NbVBr6 (Fm-3m), at 1 GPa by r²SCAN => density of states within about 0.2 eV of the Fermi level 0.526 states/eV per atom, spin polarisation near the Fermi level -97.93 %, largest spin moment on one atom 2.552 μB
brookite titanium(IV) oxide (Pbca), +3.6% [001]/[100] shear strain by PBEsol => hole mass (harmonic mean over directions) 1.472 m_e, energy relative to the unstrained cell 4.495 meV/atom, shear stress 3.748 GPa [experiment: unstrained TiO2 (anatase, I41/amd): hole mass 0.8 m_e (298 K)]
BaSe (barium monoselenide) (P6<sub>3</sub>/mmc) by HSE06 => volume 44.2 Å³/atom [experiment: BaSe (Fm-3m): volume 35.94 Å³/atom (diffraction)]
ordered Ga<sub>0.5</sub>Al<sub>0.5</sub>P<sub>0.25</sub>Sb<sub>0.75</sub> (P1), 50% unlike-species pairs, P1 ordering by r²SCAN => computed band gap 1.12 eV
ordered IrOBr<sub>0.5</sub>Cl<sub>1.5</sub> (C2) by rev-vdW-DF2 => formation energy -0.57 eV/atom
Mg<sub>2</sub>Al<sub>6</sub>N (Fm-3m), using the Mg<sub>2</sub>Sc<sub>6</sub>N cell parameters by HSE06 => bulk modulus 7 GPa
ZrCo2In (Fm-3m) by r²SCAN => volume 15.3 Å³/atom
Cu12Sn3Sb (Fmm2), on the lattice of Ag12Sn3Sb by PBEsol => density of states within about 0.4 eV of the Fermi level 0.314 states/eV per atom
NbMnPd<sub>6</sub> (P4/mmm), 10 GPa by SevenNet-l3i5 (machine-learned potential) => shear modulus (Hill average) 75.00 GPa, Young's modulus (Hill average) 200.4 GPa, elastic constant C11 269.4 GPa, elastic constant C12 161.1 GPa, elastic constant C13 171.7 GPa, elastic constant C33 292.3 GPa
Ni<sub>6</sub>PtPd (Fm-3m) by EAM (force field) => shear modulus (Hill average) 68.75 GPa, Young's modulus (Hill average) 184.5 GPa, elastic constant C11 246.5 GPa, elastic constant C12 168.8 GPa, elastic constant C44 100.7 GPa, Poisson's ratio (Hill average) 0.342
Sr6CTeCl6 (P4/mmm) by r²SCAN => formation energy -1.99 eV/atom
Cd<sub>3</sub>Hg<sub>3</sub>Se<sub>5</sub>Te (P3m1) by MACE-MPA-0 (machine-learned potential) (remark: without LO-TO splitting) => highest zone-center phonon 170 cm-1